With DFT (LDA), we obtain for trigonal TiSnS4 in P-3m1 a volume of 19.6 Å³/atom.

With DFT-PBE, we obtain for orthorhombic CdSb in Pbca a volume of 30.3 Å³/atom. In experiments on it, the volume is 28.46 Å³/atom (diffraction).

Calculations on cubic RhAl3 in Pm-3m (uniaxially strained by +1% along [111]) with DFT-PBE yield a volume of 14.6 Å³/atom.

With DFT-r2SCAN, we obtain for tetragonal Li4Cd2CS2 in P4/mmm a volume of 15.6 Å³/atom.

With SevenNet-0 (machine-learned potential), we obtain for Cd3In2GeO8 in Cm a volume of 14.2 Å³/atom.

With r2SCAN+rVV10, we obtain for trigonal InGaSb2 in P3m1 a volume of 31.5 Å³/atom.

With DFT-PBEsol, we obtain for tetragonal La2NiTiO6 in P4/mmm (at p = 6 GPa) a volume of 11.2 Å³/atom.

Calculations on rhombohedral InGaO3 in R3c with DFT-PBEsol yield a volume of 11.0 Å³/atom. Experiment gives InGaO3 (P63/mmc) a volume of 11.42 Å³/atom (diffraction).

With PBE+D3(BJ), we obtain for trigonal Al3B3N4As2 in P3m1 (remark: doubtful: the cell may not be fully relaxed) a volume of 16.4 Å³/atom.

Calculations on orthorhombic Ni2GeSi in Pmn2_1 (biaxially strained by -1% in the (010) plane) with vdW-DF-C09 yield a volume of 12.6 Å³/atom.

Calculations on Al2NP in R3m (+2.4% biaxial strain in the (0001) plane) with DFT (LDA) yield a volume of 15.2 Å³/atom.

Calculations on hexagonal Gd2Cd6Si3 in P-62m with PBE+U yield a volume of 22.2 Å³/atom.

With DFT (LDA), we obtain for orthorhombic MgPbO2I2 in Pmm2 a volume of 22.8 Å³/atom.

Calculations on hexagonal LaRu3Pb2 in P6/mmm with DFT-PBE yield a volume of 21.5 Å³/atom.

Calculations on TiTaSi4 in P21/m (+0.5% biaxial strain in the (001) plane) with DFT (LDA) yield a volume of 14.2 Å³/atom.

Calculations on trigonal TiGeSi2O8 in P3m1 (at p = 10 GPa) with rSCAN yield a volume of 18.1 Å³/atom.